DFT results

crystal, space group, method, average volume per atom [A^3/atom], measured
Ga4InAgS4Se4, P-42m, BLYP, 27, -
In2P2S2Te3Se3, P1, r²SCAN, 31, -
GaLaOSe2, Pbcm, HSE12s+SOC, 20, -
Li3N, Pm-3m, PET-MAD-S 1.6+D3(BJ) (machine-learned potential), 14, Li3N (P6/mmm): volume 11.36 Å³/atom (diffraction)